CoRu in P4/mmm
functional: PBE
formation energy: 0.17 eV/atom

Br4Zr in P2/c, +3% equibiaxial strain in (001), other strain components zero
functional: GLLB-SC
remark: doubtful
hole mass (harmonic mean over directions): 1.965 m_e

AuInO2 in P4/mmm
functional: LDA
volume: 13.9 Å³/atom

AlAs3Ga5P3 in Cm, +2% uniaxial deformation along [100]
functional: PBEsol
mean electron effective mass: 0.09 m_e

KLaTi2O6 in Amm2
functional: PBE
lowest optical phonon at the zone centre (negative if imaginary): 59.09 cm⁻¹
mean electronic relative permittivity: 6.101
long-wavelength refractive index (mean over directions): 2.470

LaO12Sb5 in R-3m
functional: MACE-MPA-0 (machine-learned potential)
volume: 14.6 Å³/atom
expt.: volume = 13.96 Å³/atom (293 K, diffraction)

Ag3BiGaNi3 in Pmm2, P = 2.5 GPa
functional: PBE
volume: 16.5 Å³/atom

A-type O3Y2 in P-3m1
functional: LDA
static dielectric constant: 17.8
expt.: O3Y2 (cubic, Ia-3): static permittivity = 15

CdMg2Se4Zn in Pm, +1% uniaxial deformation along [100]
functional: r2SCAN+D3(BJ)
volume: 25.7 Å³/atom

AlGa2N4Y in Pm, (001)-plane biaxial strain: -2.4%
functional: HSE06@PBE
calculated band gap: 3.05 eV

Al6S2Se3Te, free-standing 2D crystal, in the Ga6TeSe3S2 lattice
functional: BLYP+D3
remark: doubtful
electron affinity: 3.38 eV

CoRu3 in Imm2, uniaxial strain ∥ [010]: +3%, transverse dimensions constant
functional: LDA
density of states within about 0.2 eV of the Fermi level: 1.179 states/eV per atom
mean Fermi velocity: 3.639 10⁵ m/s
largest spin moment on one atom: 0.000 μB